1. wurtzite GaSb, -1% biaxial strain in the (0001) plane: r²SCAN strain energy 2.752 meV per atom, mean in-plane stress σ∥ (positive = tensile) -1.385 GPa
2. Al1 N2 Y1 (P3m1, trigonal): GGA-PBEsol harmonic mean of the directional hole effective masses 1.889 m₀
3. Al1 B5 N6 (P-62m, hexagonal): GFN1-xTB (tight binding) V/N 10.2 A^3/atom
4. C15 ScNi2: GGA-PBEsol V/N 13.2 A^3/atom [experimental value: volume 13.84 Å³/atom (diffraction)]
5. Ba1 Cd1 Pt1 (P-6m2, hexagonal): TPSS electronic density of states near the Fermi level (within about 0.2 eV) 0.356 states/eV per atom, ⟨vF⟩ 5.834 10⁵ m/s
6. Au5 Cu3 Sn8 (C2/m, monoclinic): MACE-MPA-0 (machine-learned potential) lowest zone-center optical phonon frequency (negative if imaginary) 26.20 cm^-1
7. Br1 Cu1 Hg1 S1 (Pmma, orthorhombic): LDA V/N 22.2 A^3/atom [experimental value: volume 23.77 Å³/atom (diffraction)]
8. C1 N3 Nb4 (Pmn2_1, orthorhombic): PET-MAD-S 1.6 (machine-learned potential) ΔHf -1.17 eV atom⁻¹